Calculated properties

At the DFT (PBEsol) level, Hf$_{5}$Au (Cmmm) (remark: without LO-TO splitting) shows an ω$_{max}$(Γ) of 150 cm^-1.

According to r²SCAN+D3(BJ), NbW$_{2}$S$_{4}$Te$_{2}$ (Cm) (at 4.5 GPa) (remark: without LO-TO splitting) has an ω$_{max}$(Γ) of 408 cm^-1.

At the SevenNet-l3i5 (machine-learned potential) level, B2NP (R3m) (remark: doubtful: it relaxed to a cell whose proportions differ from the given one's by over 8%; without LO-TO splitting) shows an ω$_{max}$(Γ) of 1021 cm^-1.

At the PET-OMat-S (machine-learned potential) level, ZnMoO4 (C2/c) (remark: without LO-TO splitting) shows an ω$_{max}$(Γ) of 814 cm^-1. As measured, ZnMoO4 (P2/c) has a highest zone-centre phonon of 878 cm⁻¹ (powder, FT-Raman).

According to r2SCAN meta-GGA, NiCu3Al4 (P4/mmm) (remark: without LO-TO splitting) has an ω$_{max}$(Γ) of 362 cm^-1.

According to DFT (PBEsol), Cs2SrSnCl6 (Fm-3m) (remark: without LO-TO splitting) has an ω$_{max}$(Γ) of 266 cm^-1.

At the HSE06 hybrid DFT level, AuSn (P6/mmm) (using the CuSn cell parameters) (remark: without LO-TO splitting) shows an ω$_{max}$(Γ) of 233 cm^-1.

According to DFT (PBEsol), ordered K$_{0.5}$Na$_{0.5}$PbBr$_{3}$ (R3) (+2.4% strain along the [1$\bar{1}$00] axis, no transverse cell relaxation) (remark: without LO-TO splitting) has an ω$_{max}$(Γ) of 142 cm^-1.

According to DFT (PBEsol), MoAl$_{5}$ (P6$_{3}$22) (remark: without LO-TO splitting) has an ω$_{max}$(Γ) of 410 cm^-1.

At the DFT (PBEsol) level, TiNb2Mo3 (Amm2) (remark: without LO-TO splitting) shows an ω$_{max}$(Γ) of 285 cm^-1.

According to r2SCAN meta-GGA, Ti$_{6}$Al$_{2}$O (P$\bar{3}$m1) (remark: without LO-TO splitting) has an ω$_{max}$(Γ) of 482 cm^-1.

At the DFT (PBEsol) level, YbNi$_{4}$Cd (F$\bar{4}$3m) (remark: without LO-TO splitting) shows an ω$_{max}$(Γ) of 314 cm^-1.